Calculated properties

Mn2CrB6 (P6/mmm)
functional: rSCAN
magnetic moment: 0.8 Bohr magnetons per atom

rubidium barium iridium oxide (Rb2BaIrO4) (I-4m2, tetragonal), lattice parameters set to K2BaIrO4 values
functional: DFT (r2SCAN)
magnetic moment: 0.0 Bohr magnetons per atom

Sc-Ir-Ag compound Sc3Ir2Ag3 (P-62m, hexagonal)
functional: DFT (PBEsol)
volume per atom: 18 Å3/atom

ordered W0.75Mo0.25O3 (I4mm, tetragonal)
functional: DFT (PBEsol)
heat of formation: -2.2 eV/atom

In2NSb (R3m, rhombohedral), applied [0001]–[11-20] shear of +1.5%
functional: DFT (r2SCAN)
mean NN distance: 2.350 angstrom
minimum first-shell distance around Sb: 2.752 angstrom
longest Sb–neighbour distance in the first coordination sphere: 2.918 angstrom

Zn4HfGeO8 (C2/m, monoclinic)
functional: hybrid DFT (HSE06)
remark: doubtful: two programs disagree under PBEsol
average Hf-site bond length (6 nearest neighbors): 2.070 angstrom

LiGaGeO4 (I-4)
functional: DFT (r2SCAN)
volume per atom: 12 Å3/atom
expt.: LiGaGeO4 (R-3): volume = 12.41 Å³/atom (diffraction)

manganese iron silicide (MnFe2Si3) (Cmmm, orthorhombic)
functional: DFT (PBEsol)
volume per atom: 13 Å3/atom

cerium copper oxide (Ce2CuO4) (I4/mmm, tetragonal)
functional: DFT (PBEsol)
volume per atom: 13 Å3/atom

gamma′-TiCo3, uniaxial strain ε = +2.4% along [111]
functional: EAM (force field)
volume per atom: 13 Å3/atom
expt.: unstrained TiCo3 (Pm-3m): volume = 11.38 Å³/atom (diffraction)

Hf-Zn-Al compound Hf5Zn4Al (P4/mmm, tetragonal)
functional: OFR2
heat of formation: -0.2 eV/atom

tristrontium dibismuthide (R-3c, rhombohedral)
functional: DD-r2SCANH
calculated lowest direct bandgap: 1.488 eV

ordered Y3Au2Al0.5Ga0.5 (Pmmm, orthorhombic)
functional: hybrid DFT (HSE06)
remark: doubtful: it includes the strain energy of another functional's geometry
energy per atom referenced to the I4/mmm atomic arrangement: -2.666 meV per atom

La-Ni-Cu compound La2NiCu (P4/mmm, tetragonal)
functional: OFR2
remark: doubtful: it includes the strain energy of another functional's geometry
heat of formation: -0.2 eV/atom

C10H10Br2N2 (P-1, triclinic)
functional: EV93
remark: doubtful
harmonic average of the effective mass of holes over crystal directions: 4.704 mₑ

lead cadmium telluride (Pb4CdTe5) (Immm, orthorhombic)
functional: DFT (r2SCAN)
electron band mass: 0.17 mₑ

rubidium barium arsenide (RbBaAs) (P-62m, hexagonal), lattice parameters set to KBaAs values
functional: DFT (r2SCAN)
calculated electronic band gap: 0.7 eV

C14H14N4O4 (P-1, triclinic)
functional: HSE06+D3
calculated electronic band gap: 3.2 eV

yttrium gallium oxide (Y6Ga3O2) (I4/mmm, tetragonal)
functional: hybrid DFT (HSE06)
heat of formation: -1.5 eV/atom

C28H18N6 (P-1, triclinic)
functional: N12-SX
calculated lowest direct bandgap: 0.571 eV

Mn-Rh compound MnRh (Pm-3m, cubic)
functional: HISS
magnetic moment: 2.4 Bohr magnetons per atom

ZrTaNb6 (Amm2), +1.2% shear strain between [001] and [010]
functional: DFT (r2SCAN)
mean NN distance: 2.836 angstrom
minimum first-shell distance around Nb: 2.804 angstrom
longest Nb–neighbour distance in the first coordination sphere: 3.572 angstrom

calcium copper oxide (Ca3Cu2O5) (Immm, orthorhombic), (010) plane strained biaxially by -1%
functional: PBEsol+DMFT
remark: doubtful: the run may have ended in a false, metastable or unconverged electronic or spin state
largest long-lived d-shell local moment in the paramagnetic state: 0.489 Bohr magnetons
maximum instantaneous local moment of a d shell: 0.854 Bohr magnetons
mass enhancement m*/m: 4.537

MoMnIrGe (F-43m), +2% uniaxial strain along [001]
functional: WC
remark: doubtful
D(E) averaged from about 0.2 eV below to about 0.2 eV above E_F: 0.336 states/eV per atom
average v_F: 3.365 10⁵ m/s
degree of spin polarisation around E_F: 45.16 %
highest spin magnetic moment among all atomic sites: 2.620 Bohr magnetons

MgGa2Se2S2 (C2)
functional: WC
remark: doubtful
harmonic average of the effective mass of holes over crystal directions: 0.844 mₑ

indium(I) bromide (Cmcm, orthorhombic), (010) plane strained biaxially by -3%
functional: DFT (PBEsol)
longest Br–neighbour distance in the first coordination sphere: 3.138 angstrom
perpendicular strain ε_⊥ along the (010) normal: 2.827 %

Ba2Cd2Sb2O (I4/mmm, tetragonal)
functional: DFT-LDA
D(E) averaged from about 0.2 eV below to about 0.2 eV above E_F: 0.239 states/eV per atom

MgBe3SeTe3 (Amm2, orthorhombic)
functional: MACE-MPA-0 (machine-learned potential)
lowest zone-center optical phonon frequency (negative if imaginary): 56.92 cm^-1

BaSrTl2I6 (R3)
functional: DFT (PBEsol)
harmonic average of the effective mass of holes over crystal directions: 0.890 mₑ
shear modulus (VRH average): 2.85 GPa
Hill Young's modulus E_H: 8.04 GPa
elastic constant C11: 20.86 GPa
elastic constant C12: 15.99 GPa

Sc-Co-Ga compound Sc5Co4Ga (P4/mmm, tetragonal), uniaxial strain ε = +1.6% along [100]
functional: SevenNet-l3i5 (machine-learned potential)
strain energy: 1.215 meV per atom
uniaxial stress (tension positive): 1.492 GPa

potassium lanthanum manganese oxide (KLa2MnO5) (Immm, orthorhombic), spin spiral, turn angle 120°
functional: hybrid DFT (HSE06)
remark: doubtful
calculated electronic band gap: 1.7 eV

WGe2 (I4/mmm), +3.6% biaxial strain in the (001) plane
functional: LAK
D(E) averaged from about 0.2 eV below to about 0.2 eV above E_F: 0.148 states/eV per atom
strain energy: 47.82 meV per atom
mean in-plane stress (negative in compression): 12.89 GPa